Task: estimate the r2SCAN result for ordered Cs0.5Na0.5InBr2 (P2/m) (remark: without LO-TO splitting).
Answer: top zone-centre optical mode 126 cm⁻¹

Q: What does PBEsol give for Ga4SrO7 (C2/c) (+1.6% uniaxial strain along [001], other dimensions held)?
A: The lowest optical-branch frequency at the BZ center (negative for an imaginary mode) is 73.27 cm⁻¹.

Q: What does r2SCAN0 give for CdCaBaTe3 (Cmcm)?
A: The theoretical band gap is 3.1 eV.

Q: What does r2SCAN give for GaP?
A: The volume is 20 Å3/atom.
In experiments on it, the volume is 20.24 Å³/atom (diffraction).

Q: What does r2SCAN give for YVOSe2 (C2/m)?
A: The volume is 18 Å3/atom.

Q: What does optB88-vdW give for Hf3S2Se3Te (Cm) (remark: doubtful: it includes the strain energy of another functional's geometry)?
A: The E_form is -1.2 eV per atom.

Q: What does PBEsol give for AgPd2Sr2 (C2/m)?
A: The near-Fermi-level density of states (DOS, window half-width ≈ 0.4 eV) is 0.377 states/eV per atom.

Q: What does PBEsol give for ordered Sc0.4In0.2Al0.4N (C2/m) (-1% biaxial strain in the (001) plane)?
A: The E_strained − E_unstrained is 2.858 meV atom⁻¹ and the mean in-plane stress (negative in compression) is -4.520 GPa.